{"compound": "CaHgF₄", "space_group": "Cmmm, #65", "method": "PBE", "remark": "doubtful: it includes the strain energy of another functional's geometry", "formation enthalpy [eV per atom]": -2.64}
{"compound": "RuCo₂Ni₂", "space_group": "R3̄m, #166", "method": "MACE-MPA-0 (machine-learned potential)", "elastic modulus C44 [GPa]": 101.4, "ν_VRH": 0.283}
{"compound": "W₂HfSnS₈", "space_group": "Pmm2, #25", "method": "PBE+D3(BJ)", "D_calc [g/cc]": 6.454, "mean nearest-neighbor separation [Å]": 2.447, "lattice parameter along the a axis [Å]": 3.311, "lattice constant b [Å]": 11.91, "cell length c [Å]": 6.011, "mean Sn–neighbor distance (6 nearest neighbors) [Å]": 2.608}
{"compound": "magnesia", "system": "slab model of the (101̄0) surface, thickness of about 12 Å, with substitution of the outermost Mg by Ni", "method": "PBE", "D(E) averaged from about 0.2 eV below to about 0.2 eV above E_F [states/eV per atom]": 0.284}
{"compound": "Ba3BAsO3", "space_group": "P63/mmc", "system": "F substituting for O, 16.7% F", "method": "revPBE+D3(BJ)", "computed widest gap in the density of states around E_F [eV]": 1.550, "computed energy gap between occupied and unoccupied states [eV]": 0.000}
{"compound": "ordered In₀.₂Al₀.₈P₀.₆As₀.₄", "space_group": "Cm, #8", "system": "(010) surface, 6.0 Å thin film", "method": "HSE06", "computed VBM–CBM gap [eV]": 1.14}
{"compound": "ordered Cd₀.₂₅Zn₀.₇₅S", "space_group": "P4̄3m, #215", "method": "PBE", "computed widest gap in the density of states around E_F [eV]": 1.676, "computed energy gap between occupied and unoccupied states [eV]": 1.676, "lab value": "Cd0.25Zn0.75S (alloy, P63mc): band gap = 3.2 eV (film, optical absorption)"}
{"compound": "titanium mononitride", "system": "(001) surface, 10.5 Å thin film", "method": "r2SCAN", "electron work function [eV]": 2.72, "lab value": "TiN (Fm-3m): work function = 4.6 eV"}
{"compound": "Sr2ScVO6", "space_group": "I4/m", "system": "(100) surface, 5.5 Å film", "method": "LDA", "VBM depth below vacuum [eV]": 5.64}
{"compound": "Al4Ta3NbO16", "space_group": "Immm", "method": "r2SCAN", "average volume per atom [Å³ per atom]": 10.3}
{"compound": "ordered In₀.₇₅Ga₀.₂₅Te₀.₂₅Se₀.₇₅", "space_group": "Cm, #8", "method": "PET-OMAD-S+D3(BJ) (machine-learned potential)", "formation enthalpy [eV per atom]": -0.38}
{"compound": "GeSi₂O₆", "space_group": "C2, #5", "system": "point defect Liᵢ⁰, vs. pure elements, 36 atoms/cell", "method": "PBEsol", "energy of formation [eV]": -0.07}
{"compound": "ordered AgAsS₁.₅Se₁.₅", "space_group": "Cm, #8", "method": "PBE", "remark": "doubtful: the gap is so narrow that the bands may be inverted", "hole effective mass m_h* harmonically averaged over directions [m₀]": 0.371}
{"compound": "fluorite-type AuGa₂", "system": "point defect Sn_Ga, 1 of 16 replaced", "method": "PBEsol", "remark": "doubtful", "D(E) averaged from about 0.4 eV below to about 0.4 eV above E_F [states/eV per atom]": 0.294}
{"compound": "ordered Sn₀.₂₅Si₀.₂₅Ge₀.₅SSe", "space_group": "Pm, #6", "method": "LDA", "D(E) averaged from about 0.4 eV below to about 0.4 eV above E_F [states/eV per atom]": 0.177}
{"compound": "SnSb", "space_group": "Pmna", "system": "(100) surface, 12.0 Å film", "method": "PET-OMAD-S (machine-learned potential)", "surface energy [J/m2]": 0.33}
{"compound": "CuNi₃Sn₂", "space_group": "Immm, #71", "system": "(001) surface, 19.1 Å thin film", "method": "PBE", "computed VBM–CBM gap [eV]": 0.00}
{"compound": "chromium monoboride", "space_group": "Cmcm, #63", "system": "(001) surface, 14.5 Å thin film", "method": "r2SCAN", "remark": "doubtful", "D(E) averaged from about 0.2 eV below to about 0.2 eV above E_F [states/eV per atom]": 0.540, "near-E_F spin polarization [%]": 8.89, "maximum local spin moment [μB]": 1.945}
{"compound": "GeSi2N4", "space_group": "P21/m", "system": "(010) surface, 7.4 Å film", "method": "PBE+D3(BJ)", "conduction band minimum below the vacuum level [eV]": 4.81}
{"compound": "ordered CsSn₀.₅Ge₀.₅Br₃", "space_group": "P4/mmm, #123", "method": "r2SCAN", "remark": "doubtful: it includes the strain energy of another functional's geometry", "formation enthalpy [eV per atom]": -1.40}
{"compound": "SrCu₂Sb₂", "space_group": "Cmme, #67", "method": "PBEsol", "D(E) averaged from about 0.4 eV below to about 0.4 eV above E_F [states/eV per atom]": 0.281}
{"compound": "gamma-titanium monoaluminide", "system": "(110) surface, 16.0 Å thin film", "method": "PBE", "electron work function [eV]": 4.04}
{"compound": "Ag₂CuAl", "space_group": "Cm, #8", "method": "PBEsol", "average volume per atom [Å³ per atom]": 14.9}
{"compound": "HfZr3O8", "space_group": "P-4m2", "system": "Y substituting for Zr (site 2 of 2), 1 in 12", "method": "PBE", "lattice parameter along the a axis [Å]": 3.632, "cell length c [Å]": 10.54, "mean distance between the dopant and its 4 nearest neighbours [Å]": 2.256, "relative change in volume per atom [%]": 0.988}